When zinc-blende indium monophosphide (#216) (-0.75% biaxial strain in the (001) plane) is calculated with GW (G₀W₀@LDA), the theoretical lowest direct band-gap energy E_dir is 1.250 eV. Experiment gives unstrained InP (F-43m) a band gap of 1.35 eV (300 K). We ran HSE06 hybrid DFT on FeSi-type ruthenium monosilicide and found that its theoretical lowest direct band-gap energy E_dir is 0.951 eV. In experiments on it, the band gap is 0.26 eV (electrical transport).